{"compound": "Cs4Np2O9Rb2", "space_group": "Cmmm", "method": "r2SCAN meta-GGA", "maximum local moment m_max [μ_B]": 0.99, "magnetization [T]": 0.00, "FM stabilisation energy against the most favourable competing order [meV per magnetic atom]": -11}
{"compound": "α-copper pyrovanadate", "method": "r²SCAN+U", "maximum local moment m_max [μ_B]": 0.65, "magnetization [T]": 0.00, "FM stabilisation energy against the most favourable competing order [meV per magnetic atom]": -9, "experimental value": "ordered moment = 0.93 μB (for Cu, neutron diffraction)"}
{"compound": "LaLiO4V", "space_group": "P4/nmm", "method": "r²SCAN+U", "maximum local moment m_max [μ_B]": 0.70, "magnetization [T]": 0.00, "FM stabilisation energy against the most favourable competing order [meV per magnetic atom]": -63}
{"compound": "Ti8Co16Ga3Ge4C2", "space_group": "Fmmm", "method": "r2SCAN meta-GGA", "maximum local moment m_max [μ_B]": 1.18, "magnetization [T]": 0.45, "magnitude of the spin polarization at the Fermi level [%]": 100, "FM stabilisation energy against the most favourable competing order [meV per magnetic atom]": 109}